Benchmark for Pr2O2Se (P-3m1)

Lattice constant a. Calculations give 3.912 Å with PBEsol. Experiment gives 4.011 Å (diffraction), 4.01 Å (hexagonal) and 4.009 Å (hexagonal La2O3 type).

Volume. Calculations give 20.36 Å³/atom with PBE, 20.26 Å³/atom with SevenNet-l3i5 (machine-learned potential), 19.93 Å³/atom with r²SCAN+rVV10, 20.35 Å³/atom with MACE-MPA-0 (machine-learned potential), 20.5 Å³/atom with CHGNet 0.3.0 (machine-learned potential), 20.15 Å³/atom with r2SCAN, 19.48 Å³/atom with MS-B86bl and 18.36 Å³/atom with PBEsol. Measurements give 19.57 Å³/atom (diffraction) and 19.66 Å³/atom (diffraction).

Density. Calculations give 7.106 g/cm³ with PBEsol, 6.41 g/cm³ with PBE, 6.47 g/cm³ with r2SCAN and 6.54 g/cm³ with r²SCAN+rVV10. Experiment gives 6.65 g/cm³ (hexagonal).